Calculated properties

At the PBEsol level, C15 LaAl2 shows a VRH Poisson's ratio of 0.224, a polycrystalline P-wave velocity of 5.284 km/s, an isotropic aggregate VS of 3.153 km/s and a Debye temperature from elastic wave velocities of 371.8 K. When it is measured, the Debye temperature is 331 K (calorimetric).
At the PBEsol level, B2 IrAl shows a VRH Poisson's ratio of 0.323, a polycrystalline P-wave velocity of 5.308 km/s, an isotropic aggregate VS of 2.716 km/s and a Debye temperature from elastic wave velocities of 381.6 K.
At the PBE level, cubic perovskite CsCdF3 (Pm-3m) shows a VRH Poisson's ratio of 0.307, a polycrystalline P-wave velocity of 3.992 km/s, an isotropic aggregate VS of 2.106 km/s and a Debye temperature from elastic wave velocities of 263.0 K. In experiments on it, the Poisson's ratio is 0.307 (cubic perovskite, 298 K, Hill average of single-crystal elastic constants, ultrasonic pulse), the longitudinal speed of sound is 4.226 km/s (cubic perovskite, 298 K, Hill average of single-crystal elastic constants, ultrasonic pulse) and the Debye temperature is 284.2 K (perovskite (cubic), 298 K, from elastic constants, from room-temperature elastic constants, Hill average).
At the PBEsol level, hexagonal close-packed Ti (remark: doubtful) shows a VRH Poisson's ratio of 0.332, a polycrystalline P-wave velocity of 6.122 km/s, an isotropic aggregate VS of 3.071 km/s and a Debye temperature from elastic wave velocities of 401.3 K. Experimentally, it has a Poisson's ratio of 0.31 (polycrystal, 298 K), a longitudinal speed of sound of 6100 m/s, or 6.1 km/s (298 K), a transverse speed of sound of 3182 m/s (293 K) and a Debye temperature of 426 K (hcp, 0 K, calorimetric).
At the r2SCAN level, WV2 (Fd-3m) shows a VRH Poisson's ratio of 0.323, a polycrystalline P-wave velocity of 5.833 km/s, an isotropic aggregate VS of 2.984 km/s and a Debye temperature from elastic wave velocities of 411.9 K.
According to PBEsol, B1 LiCl has a VRH Poisson's ratio of 0.223, a polycrystalline P-wave velocity of 5.568 km/s, an isotropic aggregate VS of 3.323 km/s and a Debye temperature from elastic wave velocities of 432.8 K. As measured, LiCl (Fm-3m) has a Poisson's ratio of 0.217 (rock salt, 300 K, Hill average of single-crystal constants, ultrasonic pulse), a longitudinal speed of sound of 5.256 km/s (rock salt, 295 K, Hill average of measured single-crystal constants, ultrasonic pulse), a transverse speed of sound of 3.046 km/s (rock salt, 295 K, Hill average of single-crystal constants, ultrasonic pulse) and a Debye temperature of 422 K (calorimetric, limit T to 0 K).
According to PBE+D3(BJ), rock-salt KCl (Fm-3m) has a VRH Poisson's ratio of 0.270, a polycrystalline P-wave velocity of 4.011 km/s, an isotropic aggregate VS of 2.251 km/s and a Debye temperature from elastic wave velocities of 237.3 K. In experiments on it, the Poisson's ratio is 0.29 (rocksalt), the longitudinal speed of sound is 3.947 km/s (rock salt, single crystal, 298 K, Hill average of single-crystal elastic constants, ultrasonic pulse), the transverse speed of sound is 2.178 km/s (NaCl structure, polycrystal, derived from elastic constants and density, VRH average) and the Debye temperature is 230 K (approximate).
According to r2SCAN, orthorhombic WMoIrPt (Pmm2) has a VRH Poisson's ratio of 0.262, a polycrystalline P-wave velocity of 5.578 km/s, an isotropic aggregate VS of 3.166 km/s and a Debye temperature from elastic wave velocities of 425.2 K.
At the PBEsol level, NaCl-type BaTe ((001) in-plane biaxial strain of -1%) shows a VRH Poisson's ratio of 0.273, a polycrystalline P-wave velocity of 3.341 km/s, an isotropic aggregate VS of 1.867 km/s and a Debye temperature from elastic wave velocities of 179.2 K.
At the PBEsol level, γ-CuBr (F-43m) shows a VRH Poisson's ratio of 0.394, a polycrystalline P-wave velocity of 3.622 km/s, an isotropic aggregate VS of 1.513 km/s and a Debye temperature from elastic wave velocities of 182.4 K. When it is measured, the longitudinal speed of sound is 3.33 km/s (single crystal, low temperature, resonant Brillouin scattering) and the Debye temperature is 207 K (300 K).
At the PBE level, Ag shows a VRH Poisson's ratio of 0.361, a polycrystalline P-wave velocity of 3.573 km/s, an isotropic aggregate VS of 1.665 km/s and a Debye temperature from elastic wave velocities of 213.7 K. In experiments on Ag (Fm-3m), the Poisson's ratio is 0.37 (fcc), the longitudinal speed of sound is 3.7 km/s (isotropic material), the transverse speed of sound is 1.61 km/s (isotropic) and the Debye temperature is 225 K (compiled low-temperature limit).
At the PBEsol level, beta-HgS (F-43m) shows a VRH Poisson's ratio of 0.379, a polycrystalline P-wave velocity of 3.279 km/s, an isotropic aggregate VS of 1.447 km/s and a Debye temperature from elastic wave velocities of 165.2 K. In experiments on HgS (cinnabar, P3121), the longitudinal speed of sound is 2.4 km/s and the transverse speed of sound is 1.27 km/s. In experiments on HgS (phase not stated), the Debye temperature is 152 K (calorimetric, extrapolated to 0 K).
According to PBEsol, diamond cubic Si (Fd-3m) has a VRH Poisson's ratio of 0.231, a polycrystalline P-wave velocity of 8.695 km/s, an isotropic aggregate VS of 5.145 km/s and a Debye temperature from elastic wave velocities of 624.7 K. As measured, it has a Poisson's ratio of 0.23 (substrate), a longitudinal speed of sound of 8.95 km/s (298 K, isotropic average from elastic moduli), a transverse speed of sound of 5.344 km/s (cubic, 0 K) and a Debye temperature of 647 K.
According to PBEsol, zinc-blende ZnO has a VRH Poisson's ratio of 0.379, a polycrystalline P-wave velocity of 5.886 km/s, an isotropic aggregate VS of 2.602 km/s and a Debye temperature from elastic wave velocities of 384.2 K. As measured, ZnO (P63mc) has a longitudinal speed of sound of 6.4 km/s (300 K), a transverse speed of sound of 2.84 km/s (Voigt-Reuss-Hill average of measured elastic constants) and a Debye temperature of 415 K. As measured, ZnO (wurtzite, P63mc) has a Poisson's ratio of 0.35 (single crystal, average computed from measured stiffnesses).
According to PBEsol, rock-salt MgSe (P = 1.5 GPa) has a VRH Poisson's ratio of 0.229, a polycrystalline P-wave velocity of 5.561 km/s, an isotropic aggregate VS of 3.299 km/s and a Debye temperature from elastic wave velocities of 402.1 K.
At the LDA level, zinc-blende BeSe (F-43m) shows a VRH Poisson's ratio of 0.226, a polycrystalline P-wave velocity of 5.986 km/s, an isotropic aggregate VS of 3.562 km/s and a Debye temperature from elastic wave velocities of 461.1 K.
According to PBEsol, rock-salt BaS (Fm-3m) (P = 1.5 GPa) has a VRH Poisson's ratio of 0.282, a polycrystalline P-wave velocity of 4.427 km/s, an isotropic aggregate VS of 2.439 km/s and a Debye temperature from elastic wave velocities of 258.2 K.
At the PBEsol level, 3C-SiC (F-43m) (under uniaxial strain of -2.4% in the [110] direction) shows a VRH Poisson's ratio of 0.184, a polycrystalline P-wave velocity of 12.22 km/s, an isotropic aggregate VS of 7.609 km/s and a Debye temperature from elastic wave velocities of 1153 K. As measured, unstrained SiC (3C, F-43m) has a Debye temperature of 1200 K (quoted as acoustic-phonon Debye temperature, approximate). As measured, unstrained SiC (beta, F-43m) has a Poisson's ratio of 0.21 (polycrystal, 298 K, CVD). As measured, unstrained SiC (cubic, F-43m) has a longitudinal speed of sound of 11.2 km/s. As measured, unstrained SiC (phase not stated) has a transverse speed of sound of 7.52 km/s (ceramic, 293 K, sintered).
At the PBEsol level, CsCl-type OsSi shows a VRH Poisson's ratio of 0.305, a polycrystalline P-wave velocity of 5.958 km/s, an isotropic aggregate VS of 3.157 km/s and a Debye temperature from elastic wave velocities of 450.4 K.
At the PBEsol level, B1 BaSe shows a VRH Poisson's ratio of 0.262, a polycrystalline P-wave velocity of 3.720 km/s, an isotropic aggregate VS of 2.112 km/s and a Debye temperature from elastic wave velocities of 213.4 K.
According to LDA, rock-salt KBr (Fm-3m) has a VRH Poisson's ratio of 0.295, a polycrystalline P-wave velocity of 3.303 km/s, an isotropic aggregate VS of 1.780 km/s and a Debye temperature from elastic wave velocities of 185.4 K. As measured, KBr (Fm-3m) has a Poisson's ratio of 0.282 (isotropic average of measured elastic constants), a longitudinal speed of sound of 3.075 km/s (isotropic speed), a transverse speed of sound of 1.696 km/s (rock salt, single crystal, 300 K, Hill average of single-crystal constants, ultrasonic pulse) and a Debye temperature of 177 K (calorimetric, low-temperature limit).
At the AM05 level, CsCl-type CsI shows a VRH Poisson's ratio of 0.240, a polycrystalline P-wave velocity of 2.185 km/s, an isotropic aggregate VS of 1.277 km/s and a Debye temperature from elastic wave velocities of 115.9 K. In the lab, it shows a Poisson's ratio of 0.265 (isotropic value compiled from measured elastic data), a longitudinal speed of sound of 2.225 km/s (CsCl type, 286 K, Hill average from single-crystal constants, ultrasonic pulse), a transverse speed of sound of 1.267 km/s (CsCl structure, polycrystal, derived from elastic constants and density, VRH average) and a Debye temperature of 124 K (single crystal, calorimetric, specific heat at 1.7-20 K).
According to LDA, PbTe (Fm-3m) (on the lattice of BaTe) has a VRH Poisson's ratio of 0.074, a polycrystalline P-wave velocity of 2.307 km/s, an isotropic aggregate VS of 1.564 km/s and a Debye temperature from elastic wave velocities of 147.8 K. In experiments on unstrained PbTe (NaCl type, Fm-3m), the longitudinal speed of sound is 2900 m/s. In experiments on unstrained PbTe (cubic, Fm-3m), the Debye temperature is 125 K (single crystal). In experiments on unstrained PbTe (rock salt, Fm-3m), the Poisson's ratio is 0.28 (ultrasonic sound velocity). In experiments on unstrained PbTe (rock-salt, Fm-3m), the transverse speed of sound is 1610 m/s (ultrasonic).
At the PBEsol level, BSb (F-43m) shows a VRH Poisson's ratio of 0.178, a Vickers hardness HV from an empirical formula of 13.06 GPa, a polycrystalline P-wave velocity of 5.984 km/s, an isotropic aggregate VS of 3.744 km/s and a Debye temperature from elastic wave velocities of 470.0 K.
According to PBEsol, B2 RbI has a VRH Poisson's ratio of 0.261, a polycrystalline P-wave velocity of 2.382 km/s, an isotropic aggregate VS of 1.354 km/s and a Debye temperature from elastic wave velocities of 129.6 K. As measured, RbI (Fm-3m) has a Poisson's ratio of 0.309 (298.15 K), a longitudinal speed of sound of 2.245 km/s (298 K) and a transverse speed of sound of 1.2 km/s (at 298 K). As measured, RbI (phase not stated) has a Debye temperature of 115 K (100 to 300 K, calorimetric, chosen to fit specific heat at 100-300 K).
According to PBE, antifluorite Na2S has a VRH Poisson's ratio of 0.235, a polycrystalline P-wave velocity of 5.360 km/s, an isotropic aggregate VS of 3.153 km/s and a Debye temperature from elastic wave velocities of 362.6 K.
According to LDA, NaCl-type NaBr has a VRH Poisson's ratio of 0.275, a polycrystalline P-wave velocity of 3.608 km/s, an isotropic aggregate VS of 2.009 km/s and a Debye temperature from elastic wave velocities of 230.5 K. Measurements on it find a Poisson's ratio of 0.26 (cubic, 293 K, polycrystal average from single-crystal data), a longitudinal speed of sound of 3.284 km/s (298 K), a transverse speed of sound of 1.928 km/s (rock salt, 298 K, Hill average of single-crystal elastic constants, ultrasonic pulse) and a Debye temperature of 225 K (from elastic constants at 4.2 K).
According to PBEsol, B1 BaO has a VRH Poisson's ratio of 0.288, a polycrystalline P-wave velocity of 4.611 km/s, an isotropic aggregate VS of 2.515 km/s and a Debye temperature from elastic wave velocities of 303.0 K. Measurements on it find a Poisson's ratio of 0.297 (rock salt, 298 K, adiabatic, Hill average of single-crystal constants, ultrasonic pulse), a longitudinal speed of sound of 4.489 km/s (rock salt, 280 K, adiabatic, Hill average of single-crystal constants, ultrasonic pulse), a transverse speed of sound of 2.43 km/s (rock salt, polycrystal) and a Debye temperature of 370 K (rock salt, calorimetric, from very high temperature heat capacity).
According to PBEsol, alpha-Sn has a VRH Poisson's ratio of 0.277, a Vickers hardness HV from an empirical formula of 3.339 GPa, a polycrystalline P-wave velocity of 3.560 km/s, an isotropic aggregate VS of 1.976 km/s and a Debye temperature from elastic wave velocities of 200.7 K. Experiment gives it a Debye temperature of 210 K (gray). Experiment gives Sn (I41/amd) a Vickers hardness of 0.05 GPa, a longitudinal speed of sound of 3.32 km/s (polycrystal, 295 K) and a transverse speed of sound of 1600 m/s, or 1.6 km/s (polycrystal). Experiment gives Sn (beta (white tin), I41/amd) a Poisson's ratio of 0.33.
At the PBEsol level, Ti4CN3 (Pm-3m) shows a VRH Poisson's ratio of 0.207, a polycrystalline P-wave velocity of 10.37 km/s, an isotropic aggregate VS of 6.303 km/s and a Debye temperature from elastic wave velocities of 981.4 K.
At the r2SCAN level, orthorhombic W2IrPt (Pmm2) shows a VRH Poisson's ratio of 0.263, a polycrystalline P-wave velocity of 5.349 km/s, an isotropic aggregate VS of 3.032 km/s and a Debye temperature from elastic wave velocities of 406.7 K.
At the PBEsol level, Rb2NaInF6 (Fm-3m) shows a VRH Poisson's ratio of 0.269, a polycrystalline P-wave velocity of 4.107 km/s, an isotropic aggregate VS of 2.308 km/s and a Debye temperature from elastic wave velocities of 301.4 K.